DFT results

When GeO2 (rutile, P42/mnm) is measured, the band gap is 4.68 eV (10 K, optical absorption). Within PBE0@PBE, GeO2 [C2/c] is found to have a theoretical smallest direct gap of 6.035 eV.

monoclinic Li2CoV3O10 [Pm] was studied in PBE+U, where its lattice constant a equals 4.958 Å, its lattice constant b equals 3.535 Å, its lattice constant c equals 11.70 Å and its β of the conventional cell equals 93.50 °.

Ti5C2N3 [R-3m] (-2% biaxial strain in the (0001) plane) was studied in PBEsol, where its strain normal to the (0001) plane equals 1.195 %.

W3Mo5N8 [Pmm2] (Pmm2 order with 44% unlike pairs) was studied in LDA, where its volume equals 9.7 Å³ per atom.